At the hybrid DFT (HSE06) level, tetragonal Gd₂MoO₆ in #142 shows a calculated smallest direct gap of 3.87 eV. Measurements on Gd2MoO6 (C2/c) find a band gap of 3.28 eV (powder, absorption edge from reflection spectrum).